Computed values

K2TaNbO6 (P4/mmm), Cl substituting for O (next to 2 Ta), 8.33% Cl
functional: DFT (PBEsol)
lattice constant c: 7.952 Å
mean distance from the doped site to its 2 nearest neighbours: 2.375 Å
change in volume per atom: 6.179 %

face-centered cubic Ru, neutral C at an interstitial site, 27-atom supercell, referenced to the pure elements
functional: SevenNet-l3i5 (machine-learned potential)
formation energy: 1.03 eV

InAl2As3 (P3m1, no. 156), Si-for-Al substitution (site 2 of 2), 1 out of 8
functional: HSE06 hybrid DFT
theoretical widest gap near the Fermi level: 0.729 eV
theoretical gap between filled and empty levels: 0.000 eV

L12 MnPt3
functional: DFT-LDA
volume: 14.1 Å³ per atom
experiment: volume = 14.83 Å³/atom (diffraction)

rock salt ZrC(110) slab, film thickness 8.3 Å
functional: DFT (PBE)
mean distance to the nearest neighbour: 2.270 Å
distance between the film's outermost nuclei: 6.509 Å
shortest distance between two atoms: 2.213 Å

ordered W0.5Mo0.5N (Imm2, no. 44)
functional: MACE-MPA-0 (machine-learned potential)
volume: 9.9 Å³ per atom

Co2Cu2Al(001) slab (I4/mmm, no. 139), film thickness 21.9 Å
functional: DFT (PBE)
density of states within about 0.2 eV of the Fermi level: 1.072 states/eV per atom
spin polarisation near the Fermi level: -64.59 %
largest spin moment on one atom: 0.881 μB

Li2CoNiO4 (Imma, no. 74), Cd-for-Co substitution, 1 out of 4
functional: DFT (PBEsol)
lattice constant a: 5.758 Å
lattice constant b: 5.810 Å
lattice constant c: 8.140 Å
mean distance from the doped site to its 6 nearest neighbours: 2.206 Å
change in volume per atom: 5.262 %